Calculated properties

Formula	Space group	Case	Functional	Cell volume per atom [Å³ per atom]	measured
K2CdSnS4	I-4	-	DFT-r2SCAN	28.8	-
RbRhF6	R-3m	-	r²SCAN+rVV10	15.4	-
ZnAl2Se4	P-42m	-	PET-OMat-S+D3(BJ) (machine-learned potential)	23.4	ZnAl2Se4 (I-4): volume 23.58 Å³/atom (diffraction)
MgSO4	I-4	-	DFT-r2SCAN	17.0	MgSO4 (Pnma): volume 11.39 Å³/atom (300 K, diffraction)
Y2CoZnC	P4/mmm	-	DFT-r2SCAN	17.9	-
CuAu-type NbIr	-	+1.6% (110) biaxial strain	DFT-r2SCAN	16.0	unstrained NbIr (P4/mmm): volume 15.67 Å³/atom (diffraction)
Bi2O2Se	I4/mmm	-	DFT-PBEsol	18.2	volume 18.49 Å³/atom (diffraction)
BiGaWO6	P312	-	DFT-PBEsol	12.7	-